[PBEsol] Co2GeSi (P21), (001) surface, 13.7 Å film: work function = 4.6 eV
[PBE] GeSi3 (R-3), As substituting for Ge, 1 in 8: lattice constant a = 9.582 Å, lattice constant c = 5.827 Å, mean distance from the doped site to its 4 nearest neighbours = 2.499 Å, change in volume per atom = 0.045 %
[rSCAN] Mo7RuN8 (P-3m1): density of states within about 0.4 eV of the Fermi level = 0.480 states/eV per atom
[PET-OMat-S (machine-learned potential)] AlGaNP (P3m1, no. 156), neutral N-on-Ga antisite, 36-atom cell, chemical potentials of the pure elements: defect formation energy = 5.0 eV
[r2SCAN] Mg2Zn3O5 (Cm), Au substituting for Mg (site 2 of 2), 16.7% Au: lattice constant a = 10.85 Å, lattice constant b = 3.249 Å, lattice constant c = 8.003 Å, mean distance from the doped site to its 4 nearest neighbours = 2.250 Å, change in volume per atom = 2.018 %
[r2SCAN] LaCoSi (P4/nmm), (100) surface, 6.0 Å film: work function = 2.8 eV; vs experiment: LaCoSi (P4/nmm): work function 2.7 eV
[PBE+rVV10L] Pt3Se4Te2 (P3m1), sheet, 1 layer (remark: doubtful): work function = 4.8 eV
[r2SCAN] AgFe₃ (Pm3̄m, no. 221): theoretical band gap = 0.0 eV
[rev-vdW-DF2] W₄S₅Te₃ (P3m1, no. 156): lattice constant a = 3.297 Å, lattice constant c = 26.13 Å
[rev-vdW-DF2] Mo₂W₂S₅Se₃ (Cm, no. 8), 2D sheet, 1L nanosheet: cleavage energy = 0.4 J/m2
[LDA] rutile VO₂ (P4₂/mnm, no. 136), (100) surface, film 4.6 angstroms in thickness: density of states within about 0.2 eV of the Fermi level = 0.438 states/eV per atom, spin polarisation near the Fermi level = 94.69 %, largest spin moment on one atom = 1.006 μB
[EAM (force field)] NiCo₄Fe₅ (P4/mmm, no. 123) (remark: without LO-TO splitting): top optical phonon = 286 cm-1